Computed values

Within WC, tetragonal AlLiSi (P4/nmm) is found to have a density of states within about 0.4 eV of the Fermi energy of 0.175 states/eV per atom.

Within MACE-MPA-0 (machine-learned potential), tetragonal As2LaPd2 (I4/mmm) is found to have an E_f of -0.92 eV per atom.

Within PBE+D3(BJ), the Mg_Zn^0 defect in rhombohedral ordered Mg0.8Zn0.2O (R-3m) (40-atom simulation cell, with respect to the elemental phases) (remark: doubtful: it includes the strain energy of another functional's geometry) is found to have a formation enthalpy of -2.90 eV.

A neutral O vacancy (site 2 of 4) in Sn2GeSiO8 (Cmm2) (24-atom cell) was studied in PBEsol, where its displacement d_max of the most displaced host atom equals 0.587 Å.

the (001) cubic EuS surface (Fm-3m) (8.6 Å slab) was studied in PBEsol, where its work function equals 2.54 eV. Measurements on EuS (cubic, Fm-3m) find a work function of 3.3 eV.

Within PET-MAD-S 1.6 (machine-learned potential), the (110) chalcopyrite MgN2Si surface (6.5 Å slab) is found to have a surface energy of 2.19 J/m².

the (11-20) hexagonal CrSi surface (P6_3/mmc) (4.2 Å slab) was studied in SevenNet-0 (machine-learned potential), where its surface energy equals 0.77 J/m².

the (010) orthorhombic GeO4Ti surface (Cmmm) (16.1 Å slab) was studied in PBE0, where its ionization potential (IP) equals 9.22 eV.

Within LDA, the (11-20) norsethite BaC2MgO6 surface (R-3m) (10.1 Å slab) (remark: doubtful: it includes the strain energy of another functional's geometry) is found to have a surface energy of 1.00 J/m².

AgCuAu2Sn2 (Immm) was studied in PET-OMat-S (machine-learned potential), where its polycrystalline shear modulus in the Voigt-Reuss-Hill approximation equals 23.10 GPa and its E_Hill equals 63.40 GPa.

the (100) tetragonal Cl4H2Mg3 surface (I4/mmm) (7.3 Å slab) was studied in PBEsol, where its computed lowest direct band-gap energy E_dir equals 4.394 eV.

the (100) tetragonal Co2Si2Zr surface (I4/mmm) (7.4 Å slab) was studied in PBEsol, where its computed bandgap energy equals 0.00 eV.

YGaO3 (R3c) was studied in PBEsol (remark: doubtful: it includes the strain energy of another functional's geometry), where its E_f equals -2.91 eV per atom.

The O_N defect in willemite-II N4Si3 (substitution level 1/16) was studied in PBEsol, where its cell length a equals 6.473 Å, its ⟨d_NN⟩ (dopant site, 3-fold coordination) equals 1.820 Å and its atomic volume change ΔΩ/Ω_0 equals 0.737 %.

Within PBEsol, the (001) tetragonal In surface (I4/mmm) (9.1 Å slab) (remark: doubtful: the k-mesh, or the interpolation on it, may be too coarse) is found to have a density of states within about 0.2 eV of the Fermi energy of 0.516 states/eV per atom.

Within LDA, a 2D sheet of trigonal SeTeZr (P3m1) (3-layer slab) (remark: doubtful) is found to have a work function of 5.13 eV.

Within PBE+D3(BJ), rhombohedral Cl18GePb3Si2 (R32) (remark: doubtful: the cell and its end members may not have kept one structure) is found to have a mixing energy relative to PbGeCl6 and PbSiCl6 in the P312 structure of -0.016 meV atom⁻¹.

A 2D sheet of alpha-O2Pt (P-3m1) (thickness 1 layer) was studied in PET-OMat-S+D3(BJ) (machine-learned potential), where its cleavage energy E_cl equals 0.45 J/m².

the (100) orthorhombic MgSeTe2Zn2 surface (Imm2) (4.3 Å slab) was studied in PBEsol, where its avg. NN distance r_NN equals 2.492 Å, its film thickness measured between the outermost atomic centers equals 2.602 Å and its shortest interatomic distance equals 2.356 Å.

the (110) orthorhombic Si4TaTi surface (F222) (4.1 Å slab) was studied in LDA, where its surface energy equals 2.26 J/m².

Within PBE+D3(BJ), trigonal ordered Ta0.5Nb0.5NBr (P3m1) is found to have a density of 7.438 g/cm^3, an avg. NN distance r_NN of 2.255 Å, a cell length a of 3.270 Å, a c of 22.26 Å, an average distance from Nb to its 3 nearest neighbors of 2.335 Å and an average distance from Ta to its 3 nearest neighbors of 2.059 Å.

Within PET-OMAD-S (machine-learned potential), the (11-20) trigonal Ba2OS surface (P3m1) (9.2 Å slab) is found to have a surface energy of 0.19 J/m².

monoclinic GeHfN8Si4 (Pm) was studied in GFN1-xTB (tight binding), where its computed bandgap energy equals 2.12 eV.

the (11-20) rhombohedral C3GeSi3Sn surface (R3m) (8.4 Å slab) was studied in PBEsol, where its conduction band minimum below the vacuum level equals 4.48 eV.

the (311) cubic Ag surface (Fm-3m) (12.5 Å slab) was studied in RPBE+D3, where its density of states within about 0.2 eV of the Fermi energy equals 0.261 states/eV per atom.

Within PBEsol, A-type Y2O3 (P-3m1) is found to have a computed bandgap energy of 4.13 eV. As measured, Y2O3 (cubic bixbyite, Ia-3) has an optical gap of 5.71 eV (powder, diffuse reflectance).

trigonal ordered ZnS0.5Te0.5 (P3m1) was studied in HSE06@PBE, where its computed largest gap near E_F equals 1.088 eV and its computed HOMO-LUMO gap equals 1.088 eV. In the lab, ZnS0.5Te0.5 (alloy) shows a band gap of 2.36 eV.

Within optB88-vdW, the P_S defect (site 2 of 2) in 4H-S2Sn (substitution level 1/16) (remark: doubtful) is found to have a total magnetic moment per cell of 0.189 μB and a largest on-site spin moment of 0.082 μB.

the (110) tetragonal AlCoCuW surface (P4mm) (3.9 Å slab) was studied in r²SCAN+rVV10, where its magnetic moment equals 0.28 μB per atom.

triclinic ordered Hf0.5Ti0.5VO4 (P1) was studied in PBE, where its magnetic moment equals 0.17 μB per atom.

Within PET-MAD-S 1.6 (machine-learned potential), the V_N^0 defect (next to 1 Ta and 5 W) in monoclinic N4TaW3 (C2) (24-atom simulation cell, with respect to the elemental phases) is found to have a formation enthalpy of 0.87 eV.

Within optB88-vdW, RuCoSi2 (P21) is found to have a density of states within about 0.2 eV of the Fermi energy of 0.628 states/eV per atom, a spin polarization ratio near the Fermi energy of -11.21 % and a largest on-site spin moment of 0.499 μB.